DFT results

According to r²SCAN+D3(BJ), Al$_3$Se$_4$ (R$\bar{3}$m) has an average volume per atom of 20.9 Å³/atom.
According to HSE06+D3, CaSe (R$\bar{3}$m) (remark: doubtful) has a harmonic mean of the directional hole effective masses of 1.256 mₑ.
At the r²SCAN level, CaFe$_2$BiO$_6$ (R3) (in the ferromagnetic phase) (remark: doubtful) shows a spin polarization near E$_F$ of 48.39 %.
According to LDA, LiZnBN$_2$ (I$\bar{4}$m2) (remark: without LO-TO splitting) has a highest Γ-point phonon frequency of 1747 cm^-1.
At the GGA-PBEsol level, In$_2$Al$_3$N$_5$ (R3m) shows a calculated band-gap energy of 0.58 eV.
At the r²SCAN+rVV10 level, Hf$_5$SSe$_4$Te$_5$ (P3m1) (at the lattice parameters of Pt$_5$SSe$_4$Te$_5$) shows an average DOS within approximately ±0.4 eV of the Fermi level of 0.228 states/eV per atom.
At the r²SCAN level, V2Rh3Pt (Cmmm) shows an average volume per atom of 13.7 Å³/atom.
According to GGA-PBEsol, YHg2Al2 (I4/mmm) has an average volume per atom of 21.0 Å³/atom.
According to LDA (VWN), SbNiF6 (R-3) (at 1.5 GPa) has an average DOS within approximately ±0.2 eV of the Fermi level of 0.330 states/eV per atom, a spin polarization near E$_F$ of -70.80 % and a largest on-site spin moment of 1.413 Bohr magnetons.
At the BEEF-vdW level, SeO$_2$ (I4$_1$/amd) shows a calculated direct gap E$_g$,dir of 0.661 eV.
According to r²SCAN+SOC, Sr$_2$RuCuZn$_6$ (C2/m) has a calculated band-gap energy of 0.00 eV.
At the PET-MAD-S 1.6 (machine-learned potential) level, AuPbSeF (P4/nmm) shows an average volume per atom of 20.5 Å³/atom.
According to MACE-MPA-0 (machine-learned potential), V3Cr4 (R-3) (remark: without LO-TO splitting) has a highest Γ-point phonon frequency of 323 cm^-1.
At the GGA-PBEsol level, Ti$_2$MnF$_9$ (P$\bar{3}$m1) shows a lowest Γ-point phonon frequency excluding acoustic modes (imaginary reported as negative) of 44.39 cm^-1.
According to r²SCAN, M-fergusonite LuNbO$_4$ has a calculated band-gap energy of 4.09 eV.
At the HSE06+D3 level, Cl (C2/m) shows an average volume per atom of 32.6 Å³/atom. In the lab, Cl (Cmce) shows a volume of 29.12 Å³/atom (160 K, diffraction).